Computed values

| Compound | Symmetry | System | Method | Remark | Result | measured |
|---|---|---|---|---|---|---|
| Co2NiIn | P4/mmm | - | HSE | without LO-TO splitting | maximum zone-center phonon frequency (no LO-TO splitting) 241 1/cm | - |
| MgZn3S2Se2 | Pmm2 | on the lattice of CdZn3S2Se2 | HSE12s | - | theoretical minimum direct band gap 2.877 eV; Hill-averaged shear modulus G_H 27.99 GPa; Hill Young's modulus E_H 72.36 GPa; Hill-averaged Poisson ratio 0.293; aggregate compressional wave velocity V_P 4.871 km/s; transverse wave speed c_T in a polycrystalline solid 2.637 km/s | - |
| Sb4TeSe3I4 | P3m1 | - | HSE06+D3 | - | average volume per atom 34.2 A^3/atom | - |
| Ca2GaTaO6 | I4/m | - | SevenNet-l3i5 (machine-learned potential) | without LO-TO splitting | maximum zone-center phonon frequency (no LO-TO splitting) 818 1/cm | - |
| Zr4N4AtI3 | Pmm2 | - | r2SCAN+D3(BJ) | - | D_calc 5.700 g/cm^3; mean nearest-neighbor separation 2.426 angstrom | - |
| UPSe | P4/nmm | - | r²SCAN | - | C13 58.11 GPa; C33 120.1 GPa; C44 47.23 GPa; highest spin magnetic moment among all atomic sites 2.280 μB; Hill-averaged Poisson ratio 0.253; aggregate compressional wave velocity V_P 4.170 km/s | ordered moment = 1.35 μB (for U, 4 K, neutron powder diffraction) |
| Nb6Re7 | R-3m | - | PET-OMat-S (machine-learned potential) | - | Hill-averaged shear modulus G_H 70.97 GPa; Hill Young's modulus E_H 194.7 GPa; C11 371.9 GPa; C12 213.2 GPa; C13 191.2 GPa; C33 340.7 GPa | - |
| Mg3SnSe2Te2 | R3m | - | GGA-PBEsol | doubtful: the gap is so narrow that the bands may be inverted | directionally averaged hole effective mass (harmonic mean) 0.480 m₀ | - |
| MgSn2As2 | Cmc21 | +2% uniaxial strain along [100], other dimensions held | optB88-vdW | - | theoretical electronic band gap 0.00 eV | - |
| Pd5AuCu8 | Amm2 | - | GGA-PBEsol | doubtful: it relaxed to a cell whose proportions differ from the given one's by over 8% | average volume per atom 12.9 A^3/atom | - |
| CsPH | P1 | - | GGA-PBEsol | doubtful | directionally averaged hole effective mass (harmonic mean) 2.628 m₀ | - |
| Mn3Fe7Co2Pd2 | P4mm | - | SevenNet-l3i5 (machine-learned potential) | - | average volume per atom 11.8 A^3/atom | - |